DFT results

cotunnite-type titanium dioxide; HSEsol; calculated VBM–CBM gap: 3.29 eV [experimental value: TiO2 (phase not stated): band gap 3.0 eV (298 K)]
InSbSe2Te in R3m, rhombohedral; HSE06; calculated VBM–CBM gap: 0.57 eV
SnSi3CGe3 in Cm, monoclinic, +3% biaxial strain in the (001) plane, other dimensions held; B3PW91; calculated VBM–CBM gap: 0.93 eV
Ga3ScO6 in R3, rhombohedral; PBE0; calculated VBM–CBM gap: 5.48 eV
GaAlO3 in R3c, rhombohedral, +0.75% biaxial strain in the (10-10) plane; PBE0@PBE; calculated VBM–CBM gap: 6.32 eV [experimental value: GaAlO3 (alloy, R-3c): band gap 6.45 eV (film, XPS energy-loss onset)]
Pb2Ti4O9F2 in C2/m, monoclinic; HSE06; calculated VBM–CBM gap: 3.75 eV [experimental value: band gap 3.0 eV (powder, UV-visible diffuse reflectance)]
InGa2Al3As6 in Pm, monoclinic, +4.5% shear strain between [010] and [001]; GLLB-SC; calculated VBM–CBM gap: 1.36 eV
SnGe3Si2N8 in Pm; HSE06@PBE; calculated VBM–CBM gap: 3.35 eV
La2Ru3Fe3Si4 in P2/m; WC; calculated VBM–CBM gap: 0.00 eV
spinel cadmium indate, +1.5% biaxial strain in the (001) plane; PBE+D3(BJ); calculated VBM–CBM gap: 1.03 eV
Y2HfGeO7 in Cm, +1.6% uniaxial strain along [010], other dimensions held; PBEsol; calculated VBM–CBM gap: 4.22 eV
nickel oxide, sheet, +0.75% biaxial strain in its plane; PBEsol; calculated VBM–CBM gap: 0.00 eV